[rev-vdW-DF2] In2NP [R-3m]: density of states within about 0.2 eV of the Fermi level = 0.310 states/eV per atom
[DFT (PBE)] cubic Mn3Pt [Pm-3m, no. 221]: volume = 12.1 Å³/atom [measured: volume 14.08 Å³/atom (diffraction)]
[PET-OMAD-S (machine-learned potential)] Al2Te3 (dialuminum tritelluride), freestanding sheet: formation energy = -0.34 eV/atom
[rev-vdW-DF2] orthorhombic HO2Sc [Cmc21, no. 36]: volume = 10.6 Å³/atom
[HSE06@PBE] SiGe [Cm], +0.8% biaxial strain in the (001) plane: calculated band gap = 1.03 eV [measured: Si0.5Ge0.5 (alloy, amorphous): optical gap 1.43 eV (film, hydrogenated a-Si,Ge:H, about 50 at.% Ge, magnetron sputtered, Tauc plot)]
[r2SCAN meta-GGA] orthorhombic Br3N3Pb2Zr2 [Pmm2, no. 25] (remark: doubtful: it includes the strain energy of another functional's geometry): formation energy = -0.65 eV/atom
[PET-OMat-S (machine-learned potential)] W3MoO12 [P4], -3% biaxial strain in the (100) plane, other dimensions held: energy relative to the unstrained cell = 21.95 meV/atom, mean in-plane stress, positive in tension = -9.395 GPa
[revPBE+D3(BJ)] B1 lanthanum monoarsenide, +0.5% uniaxial strain along [111] (remark: doubtful): density of states within about 0.2 eV of the Fermi level = 0.114 states/eV per atom
[r2SCAN+D4] wurtzite aluminium nitride, at 3 GPa: lowest optical phonon at the zone centre (negative if imaginary) = 249.8 cm⁻¹, mean electronic relative permittivity = 4.168, long-wavelength refractive index (mean over directions) = 2.042, birefringence (extraordinary less ordinary index) = 0.048 [measured: AlN (P63mc) at ambient pressure: electronic permittivity 4.6, refractive index 2.2]
[MACE-MPA-0 (machine-learned potential)] CsPbClI2 [P4/mmm]: volume = 47.6 Å³/atom
[DFT (PBEsol)] rhombohedral AsFe6Ge [R-3m, no. 166]: calculated band gap = 0.00 eV
[r2SCAN+D3(BJ)-ATM] trigonal AsGa2Sb [P3m1, no. 156]: elastic constant C44 = 35.11 GPa, Poisson's ratio (Hill average) = 0.244, Vickers hardness (empirical estimate) = 5.797 GPa, longitudinal speed of sound in a polycrystal = 4.552 km/s, transverse speed of sound in a polycrystal = 2.648 km/s, elastic Debye temperature = 297.2 K